First-principles data

- rock-salt silicon carbide: PBEsol atomic volume 8.2 Å^3/atom; vs observed: SiC (R3m): volume = 10.33 Å³/atom (diffraction)
- BN (P-6m2): rev-vdW-DF2 atomic volume 8.9 Å^3/atom; vs observed: BN (F-43m): volume = 5.91 Å³/atom (diffraction)
- Ta (Im-3m), at 3 GPa: PBEsol atomic volume 17.4 Å^3/atom; vs observed: Ta (Im-3m) at ambient pressure: volume = 18.06 Å³/atom (diffraction)
- CdZn₂SeTe₂ (I-4m2, #119): Stillinger-Weber (force field) atomic volume 28.1 Å^3/atom
- rock-salt CsCl (Fm-3m): r²SCAN atomic volume 42.7 Å^3/atom; vs observed: volume = 43.24 Å³/atom (diffraction)
- TaMo (P4/nmm, #129): PET-OMAD-S (machine-learned potential) atomic volume 16.4 Å^3/atom
- Hf₃ZrNi₄Sn₄ (P-43m, #215): PBEsol atomic volume 18.4 Å^3/atom
- TiTaCN (P4/mmm, #123): LDA atomic volume 10.0 Å^3/atom
- magnesite (magnesium carbonate) (R-3c, #167), 3 GPa: PBEsol atomic volume 9.0 Å^3/atom; vs observed: MgCO3 (R-3c) at ambient pressure: volume = 9.32 Å³/atom (diffraction)
- antifluorite K2Se (Fm-3m), at 2 GPa: PBE atomic volume 35.1 Å^3/atom; vs observed: K2Se (Fm-3m) at ambient pressure: volume = 37.69 Å³/atom (diffraction)
- α-beryllia, 12 GPa: LDA atomic volume 6.3 Å^3/atom; vs observed: BeO (P63mc) at ambient pressure: volume = 6.90 Å³/atom (diffraction)
- Cd₂HgSSe₂ (I-4m2, #119): PBEsol atomic volume 27.3 Å^3/atom